PbCdSnSe3 [Cm] by PBEsol → volume 26 Å³/atom
MgZn7O8 [Amm2], N substituting for O (site 3 of 5), 4.17% N by PBEsol → computed widest gap near the Fermi level 0.621 eV, computed gap between filled and empty levels 0.000 eV
Al2NP [P3m1] by SevenNet-0 (machine-learned potential) → shear modulus (Hill average) 34.81 GPa, Young's modulus (Hill average) 92.53 GPa, elastic constant C11 103.5 GPa, elastic constant C12 49.99 GPa, elastic constant C13 93.72 GPa, elastic constant C33 265.8 GPa
Ni2GeSi [Pmm2] by SevenNet-0 (machine-learned potential) (remark: doubtful) → volume 13 Å³/atom
HgZnSe2 [P3m1], (11-20) surface, 6.3 Å film by PBE → surface energy 0.1 J/m2
B31 nickel monosilicide(100) surface, 7.8 Å thick by PBE → surface energy 2.1 J/m2
GeSi7 [R3m], P substituting for Ge, 1 in 4 by SCAN (remark: doubtful: it includes the strain energy of another functional's geometry) → substitution energy 0.2 eV
Mg3Cd3S3Te2Se(10-10) surface [P31m], 19.5 Å thick by PBE → surface energy 0.2 J/m2
InGaO3 [P63/mmc], N substituting for O (3-fold site), 1 in 18 by PBEsol (remark: doubtful: it includes the strain energy of another functional's geometry) → substitution energy 4.2 eV
ZrTa3C4 [Pm-3m], neutral missing carbon atom (next to 6 Ta), 32-atom supercell, elemental reference states by PBEsol → defect formation energy 0.3 eV
α-quartz GeO2 [P3121], (0001) surface, 5.6 Å film by HSE06 → computed band gap 3.6 eV; vs expt.: bulk GeO2 (hexagonal, quartz type, P3121): band gap = 6.6 eV
beta-NaFeO2-type zinc germanium nitride(100) surface, 5.5 Å thick by PBE+D3 → computed smallest direct gap 1.675 eV; vs expt.: bulk ZnGeN2 (beta-NaFeO2-type orthorhombic, Pna21): band gap = 3.4 eV (powder, UV-vis diffuse reflectance)
Si5C4Ge [I-4] by HSE06 → computed band gap 1.6 eV
MgSn5O6 [Pm], ultrathin sheet, 1-layer-thick film by LDA (remark: doubtful: it includes the strain energy of another functional's geometry) → energy of formation -1.4 eV/atom
ZnSe (zinc selenide), (110) slab, film thickness ~8 Å by HSE06 → computed band gap 3.0 eV
BiSb3Se2Te4 [Cm], ultrathin sheet, 2L by PBE+D3(BJ) → ionization energy 4.8 eV
Cd2PCl [P3m1], (11-20) surface, 6.4 Å film by HSE03 → computed band gap 1.7 eV
FeCoPdNi [Pmmm] by EAM (force field) → bulk modulus 155 GPa
Sb4S3Te3 [Cm], neutral sulfur-on-tellurium antisite defect (site 2 of 3), 30-atom supercell, elemental reference states by PET-OMAD-S+D3(BJ) (machine-learned potential) → defect formation energy -0.3 eV
Sr2TiTaO6 [P4/mmm], Na substituting for Sr, 1 in 8 by PBE (remark: doubtful) → density of states within about 0.4 eV of the Fermi level 0.196 states/eV per atom
SiGe5C6(10-10) surface [P31m], 14.3 Å thick by r²SCAN → ionization energy 4.6 eV
Al6C3N2 [R-3m], substitutional chlorine on the nitrogen site, 1 out of 6 by WC (remark: doubtful: it includes the strain energy of another functional's geometry) → substitution energy 3.7 eV
GeSi2N4 [Cc] by r²SCAN → computed widest gap near the Fermi level 4.032 eV, computed gap between filled and empty levels 4.032 eV
CdPb3S2Se2 [I4/mmm] by PBEsol → energy of formation -0.5 eV/atom